First-principles data

According to PBEsol, WC-type TaC has a D(E) averaged from about 0.2 eV below to about 0.2 eV above EF of 0.809 states/eV per atom, a mean magnitude of the group velocity on the Fermi surface of 3.758 10⁵ m/s, a modulus of rigidity (Hill average) of 146.6 GPa, a Young's modulus E in the Hill approximation of 380.2 GPa, a C11 of 536.3 GPa and a C12 of 183.9 GPa. Measurements on TaC (Fm-3m) find a shear modulus of 221 GPa and a Young's modulus of 560 GPa.

According to LDA (VWN), TaHfC2 in R-3m (constrained to the TaNbC2 lattice) has a D(E) averaged from about 0.2 eV below to about 0.2 eV above EF of 0.265 states/eV per atom and a mean magnitude of the group velocity on the Fermi surface of 7.625 10⁵ m/s.

According to PBEsol, WSiC2 in P63mc has a D(E) averaged from about 0.2 eV below to about 0.2 eV above EF of 0.365 states/eV per atom, a modulus of rigidity (Hill average) of 114.9 GPa, a Young's modulus E in the Hill approximation of 296.3 GPa, a C11 of 412.3 GPa, a C12 of 153.2 GPa and a C13 of 124.3 GPa.

According to PBEsol, NiCuAl2 in P-6m2 has a D(E) averaged from about 0.2 eV below to about 0.2 eV above EF of 0.382 states/eV per atom, a modulus of rigidity (Hill average) of 68.96 GPa, a Young's modulus E in the Hill approximation of 177.1 GPa, a C11 of 199.7 GPa, a C12 of 91.60 GPa and a C13 of 94.28 GPa.

At the SCAN level, B11 ZrAg shows a D(E) averaged from about 0.2 eV below to about 0.2 eV above EF of 0.522 states/eV per atom and a mean magnitude of the group velocity on the Fermi surface of 5.236 10⁵ m/s.

At the PBEsol level, Ni3C in P6322 shows a D(E) averaged from about 0.2 eV below to about 0.2 eV above EF of 0.642 states/eV per atom.

At the PBE level, LaAl4 in I4/mmm (constrained to the SrAl4 lattice) shows a D(E) averaged from about 0.2 eV below to about 0.2 eV above EF of 0.529 states/eV per atom.

At the TPSS level, alpha-TiPt shows a D(E) averaged from about 0.2 eV below to about 0.2 eV above EF of 0.993 states/eV per atom and a mean magnitude of the group velocity on the Fermi surface of 3.421 10⁵ m/s.

According to PBEsol, cubic ReO3 in Pm-3m (remark: doubtful) has a D(E) averaged from about 0.2 eV below to about 0.2 eV above EF of 0.215 states/eV per atom.

According to PBEsol, AlB2-type MgB2 in P6/mmm (+1.6% uniaxial strain along [0001]) has a D(E) averaged from about 0.2 eV below to about 0.2 eV above EF of 0.234 states/eV per atom, a mean magnitude of the group velocity on the Fermi surface of 8.394 10⁵ m/s, an intraband plasma frequency ωp (isotropic average) of 7.064 eV, an intraband plasma energy for polarisation parallel to the basal plane of 7.300 eV, an ωp ∥ c of 6.566 eV and a directionally averaged resistivity–mean free path product of 9.032 10⁻¹⁶ Ω m². Measurements on MgB2 (P6/mmm) find a plasma energy of 6.3 eV (roughly, along c, from the spectral weight below 1.7 eV, at room temperature, by ellipsometry and reflectivity, on a single crystal). Measurements on unstrained MgB2 (P6/mmm) find a plasma energy of 6.3 eV (in the basal plane, 295 K, ellipsometry and reflectivity).

According to PBEsol, fluorite-type LaH2 in Fm-3m (under biaxial strain of -1.5% in the (001) plane, other dimensions fixed) has a D(E) averaged from about 0.2 eV below to about 0.2 eV above EF of 0.310 states/eV per atom, a mean magnitude of the group velocity on the Fermi surface of 5.172 10⁵ m/s, an intraband plasma frequency ωp (isotropic average) of 4.025 eV, an intraband plasma energy for polarisation parallel to the basal plane of 4.056 eV, an ωp ∥ c of 3.963 eV and a directionally averaged resistivity–mean free path product of 16.36 10⁻¹⁶ Ω m². Experiment gives LaH2 (Fm-3m) a plasma energy of 3.88 eV (film, ellipsometry).

According to PBEsol, B2 ZrRu in Pm-3m (-3% biaxial strain in the (001) plane) has a D(E) averaged from about 0.2 eV below to about 0.2 eV above EF of 0.348 states/eV per atom, an intraband plasma frequency ωp (isotropic average) of 5.367 eV, an intraband plasma energy for polarisation parallel to the basal plane of 5.441 eV, an ωp ∥ c of 5.218 eV, a directionally averaged resistivity–mean free path product of 12.88 10⁻¹⁶ Ω m² and a product of resistivity and electron mean free path in the ab plane of 13.57 10⁻¹⁶ Ω m².

At the rVV10 level, Al2Ti in Immm shows a D(E) averaged from about 0.2 eV below to about 0.2 eV above EF of 0.987 states/eV per atom and a mean magnitude of the group velocity on the Fermi surface of 3.187 10⁵ m/s.

At the LDA level, MoHfC2 in P-3m1 (constrained to the MoVC2 lattice) shows a D(E) averaged from about 0.2 eV below to about 0.2 eV above EF of 0.645 states/eV per atom and a mean magnitude of the group velocity on the Fermi surface of 3.285 10⁵ m/s.

According to LDA, WTa2 in P-3m1 has a D(E) averaged from about 0.2 eV below to about 0.2 eV above EF of 0.899 states/eV per atom and a mean magnitude of the group velocity on the Fermi surface of 4.998 10⁵ m/s.

According to SCAN, Ga2Cu in P-3m1 has a D(E) averaged from about 0.2 eV below to about 0.2 eV above EF of 0.249 states/eV per atom and a mean magnitude of the group velocity on the Fermi surface of 11.38 10⁵ m/s.

According to r2SCAN, δ′-LiAl3 in Pm-3m has a D(E) averaged from about 0.2 eV below to about 0.2 eV above EF of 0.299 states/eV per atom, a mean magnitude of the group velocity on the Fermi surface of 12.20 10⁵ m/s, a modulus of rigidity (Hill average) of 47.55 GPa, a Young's modulus E in the Hill approximation of 116.2 GPa, a C11 of 136.8 GPa and a C12 of 35.89 GPa.

At the PBE level, WIr2Al in P4/mmm shows a D(E) averaged from about 0.2 eV below to about 0.2 eV above EF of 0.257 states/eV per atom and a mean magnitude of the group velocity on the Fermi surface of 7.494 10⁵ m/s.

According to PBEsol, A15 V3Pt has a D(E) averaged from about 0.2 eV below to about 0.2 eV above EF of 1.421 states/eV per atom, a modulus of rigidity (Hill average) of 106.6 GPa, a Young's modulus E in the Hill approximation of 278.7 GPa, a C11 of 432.8 GPa, a C12 of 145.5 GPa and a C44 of 87.12 GPa.

At the PBEsol level, hcp Y (remark: doubtful: the k-mesh, or the interpolation on it, may be too coarse) shows a D(E) averaged from about 0.2 eV below to about 0.2 eV above EF of 1.942 states/eV per atom.

According to PBEsol, Y2C in R-3m (-1% biaxial strain in the (0001) plane) has a D(E) averaged from about 0.2 eV below to about 0.2 eV above EF of 0.886 states/eV per atom, a mean magnitude of the group velocity on the Fermi surface of 2.317 10⁵ m/s, an intraband plasma frequency ωp (isotropic average) of 2.688 eV, an intraband plasma energy for polarisation parallel to the basal plane of 3.018 eV, an ωp ∥ c of 1.861 eV and a directionally averaged resistivity–mean free path product of 17.43 10⁻¹⁶ Ω m².

According to PBE, beta-LiAl in Fd-3m (+3% [111] uniaxial strain, lateral dimensions fixed) has a D(E) averaged from about 0.2 eV below to about 0.2 eV above EF of 0.178 states/eV per atom and a mean magnitude of the group velocity on the Fermi surface of 5.748 10⁵ m/s.

At the SCAN level, TiRu2 in Cmmm shows a D(E) averaged from about 0.2 eV below to about 0.2 eV above EF of 1.103 states/eV per atom.

According to MS2, NbGa2 in P6/mmm has a D(E) averaged from about 0.2 eV below to about 0.2 eV above EF of 0.518 states/eV per atom and a mean magnitude of the group velocity on the Fermi surface of 4.531 10⁵ m/s.

According to r2SCAN, γ-TiCu in P4/nmm (-1.2% biaxial strain parallel to (110)) has a D(E) averaged from about 0.2 eV below to about 0.2 eV above EF of 0.563 states/eV per atom, a mean magnitude of the group velocity on the Fermi surface of 3.974 10⁵ m/s, an E_strain of 3.645 meV per atom and a mean in-plane stress (negative in compression) of -3.593 GPa.

According to r2SCAN, Ti2AlC MAX phase in P63/mmc has a D(E) averaged from about 0.2 eV below to about 0.2 eV above EF of 0.333 states/eV per atom.

According to r2SCAN, A15 Nb3Sn has a D(E) averaged from about 0.2 eV below to about 0.2 eV above EF of 1.355 states/eV per atom.

At the PBE level, TiMoN in R3m shows a D(E) averaged from about 0.2 eV below to about 0.2 eV above EF of 0.545 states/eV per atom and a mean magnitude of the group velocity on the Fermi surface of 3.769 10⁵ m/s.

According to r2SCAN, WTaC in R3m has a D(E) averaged from about 0.2 eV below to about 0.2 eV above EF of 0.467 states/eV per atom and a mean magnitude of the group velocity on the Fermi surface of 5.363 10⁵ m/s.

According to PBEsol, Nb2AlC MAX phase has a D(E) averaged from about 0.2 eV below to about 0.2 eV above EF of 0.394 states/eV per atom.

At the PBE level, W2NbC3 in P-6m2 shows a D(E) averaged from about 0.2 eV below to about 0.2 eV above EF of 0.366 states/eV per atom.

According to r2SCAN, Al in Fm-3m (-1% biaxial strain in the (110) plane) has a D(E) averaged from about 0.2 eV below to about 0.2 eV above EF of 0.361 states/eV per atom, a mean magnitude of the group velocity on the Fermi surface of 15.01 10⁵ m/s, an intraband plasma frequency ωp (isotropic average) of 12.39 eV and a directionally averaged resistivity–mean free path product of 5.326 10⁻¹⁶ Ω m². Measurements on unstrained Al (Fm-3m) find a plasma energy of 12.3 eV (Drude fit to optical data) and a product of resistivity and mean free path of 7.6 10⁻¹⁶ Ω m² (single crystal, by Fuchs' model, residual resistivity against thickness).